Computed values

With EAM (force field), we obtain for CuNiCo (I4mm) a Hill shear modulus of 70.79 GPa, an E_VRH of 184.6 GPa, a total-energy difference E − E_P4/nmm of 7.37 meV/atom, a ν_VRH of 0.304, a longitudinal sound speed in the polycrystalline material of 5.316 km/s and a polycrystalline shear wave velocity of 2.820 km/s.
Calculations on cadmium thioindate (CdIn2S4) (R3m) with LDA yield an E_f of -0.63 eV atom⁻¹.
Calculations on InTe2 (P-3m1) with LDA yield a volume per atom of 28.6 Å3/atom.
Calculations on Zn2CuP2O8 (P-1) (-3.6% (100) biaxial strain, out-of-plane dimension fixed) with PBEsol yield a maximum site-projected spin moment of 0.622 Bohr magnetons, an E_strained − E_unstrained of 21.01 meV/atom and an average in-plane normal stress (+ tensile, − compressive) of -8.613 GPa.
With PBEsol, we obtain for In2Au4SbBi (Fmmm) (remark: without LO-TO splitting) an ω_max(Γ) of 134 cm^-1.
Experimentally, C16H8N2 (P-1) has a volume of 10.38 Å³/atom (103 K, diffraction). With PET-MAD-S 1.6+D3(BJ) (machine-learned potential), we obtain for C16H8N2 (P-1) a volume per atom of 10.4 Å3/atom.
In the lab, unstrained MnCu2GeS4 (Pmn21) shows an ordered moment of 4.3 μB (for Mn, neutron diffraction). Calculations on MnCu2GeS4 (I-42m) (-1% (001) biaxial strain) with r2SCAN yield a maximum site-projected spin moment of 4.309 Bohr magnetons, a median of the energy distribution of optical transitions of 4.912 eV, an E_strained − E_unstrained of 1.101 meV/atom and an average in-plane normal stress (+ tensile, − compressive) of -0.977 GPa.
With EAM (force field), we obtain for gamma-titanium monoaluminide (P4/mmm) a volume per atom of 17.4 Å3/atom.
Calculations on CsVAs2O7 (C2) with HSE06 (remark: doubtful: it includes the strain energy of another functional's geometry) yield an E_f of -1.76 eV atom⁻¹.
Calculations on V2NiCoSb4 (P-3m1) (+1.5% (0001) biaxial strain, out-of-plane dimension fixed) with r2SCAN yield a mean nearest-neighbour distance of 2.612 angstrom, a minimum first-shell coordination distance d_min of Ni of 2.594 angstrom and a maximum distance from Ni to its first-shell neighbors of 2.594 angstrom.
Calculations on Sn4B2TeSe (P-6m2) with HSE12 yield a volume per atom of 20.3 Å3/atom.
Calculations on a 2D sheet of Ge2Bi2Se5 (biaxial strain ε_∥ = +0.5%) with PBEsol yield a calculated lowest direct band-gap energy E_dir of 0.714 eV.
With r2SCAN, we obtain for cinnabar cadmium(II) telluride (P3121) (sheared by +4.5% between the [11-20] and [1-100] axes) an E_strained − E_unstrained of 3.632 meV/atom and a shearing stress of 0.818 GPa.
With LDA, we obtain for GeSiO4 (C2) an effective mass of electrons of 0.56 m_e.
With r2SCAN+D3(BJ), we obtain for Si2HCl5 (P21/c) (uniaxially strained by +2.4% along [001]) a harmonic average of the effective mass of holes over crystal directions of 2.898 m_e.
With MACE-MPA-0 (machine-learned potential), we obtain for TlLiNaPO4 (I-4) a Hill shear modulus of 17.99 GPa, an E_VRH of 48.46 GPa, a single-crystal elastic constant C11 of 92.03 GPa, a single-crystal elastic constant C12 of 40.16 GPa, a single-crystal elastic constant C13 of 40.71 GPa and a single-crystal elastic constant C33 of 59.88 GPa.